Calculated properties

In the lab, SnTe (Fm-3m) shows a volume of 31.55 Å³/atom (diffraction). At the LDA level, SnTe (R-3m) shows a volume of 31.4 Å³/atom.
According to PET-OMAD-S (machine-learned potential), TaMo (R-3m) has a volume of 16.3 Å³/atom.